Computed values

VIr2Zn (P4/mmm) by hybrid DFT (HSE06) -> volume per atom 14 Å^3/atom
orthorhombic TaNb4Mo (Cmmm, orthorhombic), uniaxially strained by -2% along [100] by hybrid DFT (HSE06) -> volume per atom 17 Å^3/atom
tetragonal ZrHfRu2 (P4/mmm, tetragonal) by hybrid DFT (HSE06) -> volume per atom 17 Å^3/atom
hexagonal Mg3ZnAl3Ge2 (P-62m, hexagonal) by PET-MAD-S 1.6 (machine-learned potential) -> volume per atom 18 Å^3/atom
InAl6P7 (Imm2) by DFT (LDA) -> volume per atom 21 Å^3/atom
ZnNbF6 (P312), at 20 GPa by DFT (LDA) -> volume per atom 10 Å^3/atom
LaNiGe (I41md) by DFT-PBEsol -> volume per atom 20 Å^3/atom
tetragonal Pb2In2O5 (P4/mmm, tetragonal) by AM05 -> volume per atom 16 Å^3/atom
tetragonal AgInTe2 (P-4m2, tetragonal) by DFT (r2SCAN) -> volume per atom 34 Å^3/atom; vs observed: AgInTe2 (I-42d): volume 33.02 Å³/atom (diffraction)
monoclinic Ga2NP (Cm, monoclinic) by HSE06+D3(BJ) -> volume per atom 15 Å^3/atom
Na3HgF6 (R3), at 16 GPa by hybrid DFT (HSE06) -> volume per atom 11 Å^3/atom
B3 MgTe, biaxial ε_∥ = -2%, (111) plane by PET-OMAD-S (machine-learned potential) -> volume per atom 33 Å^3/atom; vs observed: unstrained MgTe (P63mc): volume 32.42 Å³/atom (diffraction)